Computed values

Crystal & Symmetry & System & Method & Remark & Result & experiment \\
\hline
monoclinic TiZrSiGe & Pm, No. 6 & neutral C in an interstitial position (C$_{i}$), cell size N$_{atoms}$ = 32 & PBEsol & - & density of states within about 0.4 eV of the Fermi energy 0.397 states/eV per atom & - \\
Na2Au & I4/mcm & Cd substituting for Na, 1 in 16 & PBE & - & density of states within about 0.4 eV of the Fermi energy 0.297 states/eV per atom & - \\
cubic TaZr$_{3}$C$_{4}$ & Pm$\bar{3}$m, No. 221 & - & revTPSS & - & density of states within about 0.4 eV of the Fermi energy 0.215 states/eV per atom & - \\
cubic AlGaMo$_{6}$ & Pm$\bar{3}$, No. 200 & - & PBE & - & density of states within about 0.4 eV of the Fermi energy 0.438 states/eV per atom & - \\
monoclinic Mo$_{2}$WTa & P2/m, No. 10 & Ti at the W position (TiW), with 25% titanium & r2SCAN & - & density of states within about 0.4 eV of the Fermi energy 0.551 states/eV per atom & - \\
trigonal MoSiC$_{2}$ & P3m1, No. 156 & P at the C position (PC) (next to 4 Mo), 1 of 16 replaced & LDA & - & density of states within about 0.4 eV of the Fermi energy 0.382 states/eV per atom & - \\
monoclinic Ti$_{3}$HfBe$_{4}$Si$_{4}$ & P2/m, No. 10 & neutral C in an interstitial position (C$_{i}$), cell size N$_{atoms}$ = 24 & PBEsol & - & density of states within about 0.4 eV of the Fermi energy 0.282 states/eV per atom & - \\
monoclinic Pt$_{2}$S$_{2}$SeTe & Pm, No. 6 & Sb at the Te position (SbTe), 1 of 8 replaced & PBE & doubtful: the average over energy may be far from the value at the Fermi level itself, and can even change the other way & density of states within about 0.4 eV of the Fermi energy 0.229 states/eV per atom & - \\
Ti4AlSi3 & I4/mmm & Ta substituting for Ti, 25% Ta & TPSS & - & density of states within about 0.4 eV of the Fermi energy 0.562 states/eV per atom & - \\
orthorhombic Mo$_{2}$WTaSi$_{8}$ & Pmmm, No. 47 & - & PBEsol & - & density of states within about 0.4 eV of the Fermi energy 0.218 states/eV per atom; polycrystalline shear modulus in the Voigt-Reuss-Hill approximation 170.2 GPa; Young's modulus E in the Hill approximation 404.2 GPa; ν (Hill average) 0.187 & - \\
rhombohedral CdGeP$_{2}$ & R3m, No. 160 & - & PBEsol & - & density of states within about 0.4 eV of the Fermi energy 0.270 states/eV per atom & - \\
trigonal Hf$_{2}$SSe$_{2}$Te & P3m1, No. 156 & +1.2% biaxial strain in the (0001) plane, indexed on the ordered cell & optB86b-vdW & - & density of states within about 0.4 eV of the Fermi energy 0.169 states/eV per atom & - \\
monoclinic NiPtGeSi & Pm, No. 6 & Ga at the Pt position (GaPt) (next to 2 Ge, 2 Ni, 2 Pt and 4 Si), 1 of 8 replaced & PBE & - & density of states within about 0.4 eV of the Fermi energy 0.374 states/eV per atom & - \\
NbW3S8 & Pmm2 & neutral Nb-on-W antisite (site 3 of 3), 24-atom cell & LDA & doubtful & density of states within about 0.4 eV of the Fermi energy 0.346 states/eV per atom & - \\
orthorhombic NbTa$_{2}$HfC$_{4}$ & Cmmm, No. 65 & - & r2SCAN & - & density of states within about 0.4 eV of the Fermi energy 0.293 states/eV per atom & - \\
Hf2Ti6CN7 & I4/mmm & Sn substituting for Ti (next to 1 C and 5 N), 1 in 12 & PBEsol & - & density of states within about 0.4 eV of the Fermi energy 0.399 states/eV per atom & - \\
orthorhombic Ti$_{2}$CN & Pmmn, No. 59 & neutral Ti vacancy defect (VTi) (next to 2 C and 4 N), cell size N$_{atoms}$ = 32 & PBEsol & - & density of states within about 0.4 eV of the Fermi energy 0.225 states/eV per atom & - \\
trigonal Al$_{3}$Pt$_{2}$ & P$\bar{3}$m1, No. 164 & at a (0001) biaxial strain of -0.8% & PBE & - & density of states within about 0.4 eV of the Fermi energy 0.186 states/eV per atom & - \\
Ti4PtAl7 & Pmmm & - & r2SCAN & - & density of states within about 0.4 eV of the Fermi energy 0.515 states/eV per atom & - \\
trigonal TiSiCSn & P3m1, No. 156 & - & PBE & - & density of states within about 0.4 eV of the Fermi energy 0.798 states/eV per atom; spin polarisation near the Fermi level 19.84 %; max. atomic spin moment m$_{s}$ 1.083 μB & - \\
α-PdBi$_{2}$ & - & - & PBE & - & density of states within about 0.4 eV of the Fermi energy 0.433 states/eV per atom & - \\
monoclinic Ti$_{2}$Hf$_{3}$N$_{5}$ & C2/m, No. 12 & O at the N position (ON) (site 1 of 3), 1 of 15 replaced & PBE & - & density of states within about 0.4 eV of the Fermi energy 0.402 states/eV per atom & - \\
TaWS3Se & P3m1 & As substituting for S (site 2 of 3), 1 in 12 & r2SCAN+D3(BJ) & doubtful & density of states within about 0.4 eV of the Fermi energy 0.438 states/eV per atom & - \\
monoclinic FeSc$_{3}$Y$_{3}$SbP & Pm, No. 6 & - & LAK & - & density of states within about 0.4 eV of the Fermi energy 0.868 states/eV per atom; mixing energy relative to Y$_{3}$Sc$_{3}$FeSb$_{2}$ and Y$_{3}$Sc$_{3}$FeP$_{2}$ in the Amm2 structure 8.655 meV per atom & - \\
tetragonal Si$_{2}$GeC & P$\bar{4}$m2, No. 115 & - & LDA & - & density of states within about 0.4 eV of the Fermi energy 0.163 states/eV per atom & - \\
tetragonal Mn$_{2}$LaGe$_{2}$ & I4/mmm, No. 139 & - & PBE & - & density of states within about 0.4 eV of the Fermi energy 0.644 states/eV per atom; spin polarisation near the Fermi level -23.93 %; max. atomic spin moment m$_{s}$ 2.407 μB & ordered moment = 3 μB (for Mn, 2 K, neutron diffraction) \\
monoclinic Al$_{6}$WTi & C2/m, No. 12 & neutral Ti on the Al site (TiAl) (next to 8 Al, 2 Ti and 2 W), cell size N$_{atoms}$ = 24 & PBEsol & - & density of states within about 0.4 eV of the Fermi energy 0.346 states/eV per atom & - \\
monoclinic Ti$_{6}$Ba$_{2}$O$_{13}$ & C2/m, No. 12 & Cl at the O position (ClO) (site 1 of 7), with 7.69% chlorine & r2SCAN & doubtful & density of states within about 0.4 eV of the Fermi energy 0.268 states/eV per atom & - \\
hexagonal Ba$_{2}$Cs & P6$_{3}$/mmc, No. 194 & - & LDA & - & density of states within about 0.4 eV of the Fermi energy 1.472 states/eV per atom & - \\
cubic Ag & Fm$\bar{3}$m, No. 225 & - & PBE & doubtful: the k-mesh, or the interpolation on it, may be too coarse & density of states within about 0.4 eV of the Fermi energy 0.316 states/eV per atom & - \\
orthorhombic PtSi & Pnma & - & AM05 & - & density of states within about 0.4 eV of the Fermi energy 0.244 states/eV per atom & - \\
WC-type NbN & P$\bar{6}$m2, No. 187 & S at the N position (SN), with 5.56% sulfur & PBE & - & density of states within about 0.4 eV of the Fermi energy 0.113 states/eV per atom & - \\